{"formula": "SrNi₂Ge₂", "sg": "I4/mmm, no. 139", "case": "(101)-oriented surface, film thickness 11.5 Å", "xc": "hybrid DFT (HSE06)", "calculated band gap Eg [eV]": 0.0, "experiment": "bulk SrNi2Ge2 (ThCr2Si2 type, I4/mmm): band gap = 0 eV (a metal, no gap)"}
{"formula": "Ca₅Zn₄Ge", "sg": "P4/mmm, no. 123", "case": "(110)-oriented surface, film thickness 7.6 Å", "xc": "hybrid DFT (HSE06)", "calculated band gap Eg [eV]": 0.0}
{"formula": "KNa2P", "case": "(110) film, about 8 Å thick (on the ordered crystal's own axes)", "xc": "DFT (LDA)", "remark": "doubtful: the gap is so narrow that the bands may be crossed or inverted", "calculated band gap Eg [eV]": 0.1}
{"formula": "Bi₄SO₃Te₂", "sg": "C222, no. 21", "xc": "rMS-RPBEl", "calculated band gap Eg [eV]": 0.0}
{"formula": "YCuSe₂", "sg": "P3m1, no. 156", "xc": "DFT (PBEsol)", "calculated band gap Eg [eV]": 1.0}
{"formula": "LaNi2Zn5", "sg": "Immm", "case": "(010) surface, 3.6 Å film", "xc": "hybrid DFT (HSE06)", "calculated band gap Eg [eV]": 0.0}
{"formula": "Hf₂Zn₂Ga", "sg": "P4/mbm, no. 127", "case": "(100)-oriented surface, film thickness 9.6 Å", "xc": "DFT (PBEsol)", "calculated band gap Eg [eV]": 0.0}
{"formula": "Ti₂NiAl₃", "case": "(10-10)-cut slab, roughly 9 angstroms thick, using the ordered phase's crystallographic axes, outermost aluminum atoms replaced by platinum", "xc": "WC", "calculated band gap Eg [eV]": 0.0}
{"formula": "Sn₂Ge₃C", "sg": "Cm, no. 8", "xc": "hybrid DFT (HSE06)", "calculated band gap Eg [eV]": 0.0}
{"formula": "SnS", "sg": "I4/m, no. 87", "case": "(100)-oriented surface, film thickness 5.5 Å", "xc": "hybrid DFT (HSE06)", "calculated band gap Eg [eV]": 1.8, "experiment": "bulk SnS (α, herzenbergite): band gap = 1.1 eV (bulk)"}
{"formula": "Ta₃TiVC₅", "sg": "I4mm, no. 107", "case": "(110)-oriented surface, film thickness 6.6 Å", "xc": "hybrid DFT (HSE06)", "calculated band gap Eg [eV]": 0.0}
{"formula": "Mg₆Bi₂N", "sg": "Fm-3m, no. 225", "case": "(111)-oriented surface, film thickness 10.4 Å", "xc": "hybrid DFT (HSE06)", "calculated band gap Eg [eV]": 0.3}
{"formula": "Hf₂TaNbGe₂", "sg": "Immm, no. 71", "case": "(100)-oriented surface, film thickness 7.6 Å", "xc": "HSE03", "calculated band gap Eg [eV]": 0.0}
{"formula": "CuInSn", "sg": "R-3m", "xc": "vdW-DF-cx", "calculated band gap Eg [eV]": 0.0}
{"formula": "YRhAl₄Ge₂", "sg": "R-3m, no. 166", "case": "(11-20)-oriented surface, film thickness 10.2 Å", "xc": "HSEsol", "calculated band gap Eg [eV]": 0.0}
{"formula": "Ta₄PtNi", "sg": "P4/mcc, no. 124", "case": "(101)-oriented surface, film thickness 7.8 Å", "xc": "hybrid DFT (HSE06)", "calculated band gap Eg [eV]": 0.0}
{"formula": "CoCu₂Al", "case": "(11-20)-cut slab, approximately 8 Å thick, with In on the outermost Al sites", "xc": "DFT (PBEsol)", "calculated band gap Eg [eV]": 0.0}
{"formula": "IrRh3", "sg": "I4/mmm", "case": "(100) surface, 3.8 Å film", "xc": "rev-vdW-DF2", "calculated band gap Eg [eV]": 0.0}
{"formula": "NaC", "sg": "Immm", "case": "(010) surface, 13.5 Å film", "xc": "hybrid DFT (HSE06)", "calculated band gap Eg [eV]": 4.4}
{"formula": "InAl₄As₄Sb", "sg": "Imm2, no. 44", "xc": "hybrid DFT (HSE06)", "calculated band gap Eg [eV]": 1.3}
{"formula": "MoPt₅", "sg": "Cmmm, no. 65", "case": "(010)-oriented surface, film thickness 11.8 Å", "xc": "TM", "calculated band gap Eg [eV]": 0.0}
{"formula": "Mo5Ag", "sg": "C2/m", "xc": "BEEF-vdW", "calculated band gap Eg [eV]": 0.0}
{"formula": "BiSbSe₂Te", "sg": "R3m, no. 160", "case": "two-dimensional (2D) nanosheet, 2L", "xc": "HSE06@PBE", "calculated band gap Eg [eV]": 1.1, "experiment": "bulk BiSbSe2Te (tetradymite solid solution, R-3m): band gap = 0.3 eV (77 K, scanning tunneling spectroscopy)"}
{"formula": "Hf₅Fe₄Cu", "sg": "P4/mmm, no. 123", "case": "(110)-oriented surface, film thickness 8.7 Å", "xc": "hybrid DFT (HSE06)", "calculated band gap Eg [eV]": 0.0}
{"formula": "Ti₂Rh₃", "sg": "I4/mmm, no. 139", "xc": "rev-vdW-DF2", "calculated band gap Eg [eV]": 0.0}
{"formula": "Ca2Rh2Zn", "sg": "C2/c", "xc": "vdW-DF3-opt2", "calculated band gap Eg [eV]": 0.0}
{"formula": "TiVO₄", "sg": "Pmma, no. 51", "case": "(100)-oriented surface, film thickness 7.6 Å", "xc": "r²SCAN+D3(BJ)-ATM", "calculated band gap Eg [eV]": 0.0}
{"formula": "Cs₅AgBr₄", "sg": "I4/mmm, no. 139", "xc": "hybrid DFT (HSE06)", "calculated band gap Eg [eV]": 2.0}
{"formula": "Ru₂PtNiAl₄", "sg": "P4/mmm, no. 123", "xc": "hybrid DFT (HSE06)", "calculated band gap Eg [eV]": 0.0}
{"formula": "TiTa₂NbC₄", "sg": "P4mm, no. 99", "case": "(110)-oriented surface, film thickness 8.8 Å", "xc": "hybrid DFT (HSE06)", "calculated band gap Eg [eV]": 0.0}
{"formula": "LaY₅Bi₆", "sg": "C2/m, no. 12", "case": "(010)-oriented surface, film thickness 20.0 Å", "xc": "DFT (PBEsol)", "calculated band gap Eg [eV]": 0.0}
{"formula": "Sc₃Pd₂Zn", "case": "(110)-cut slab, approximately 9 Å thick, with Cu on the outermost Pd sites", "xc": "hybrid DFT (HSE06)", "calculated band gap Eg [eV]": 0.0}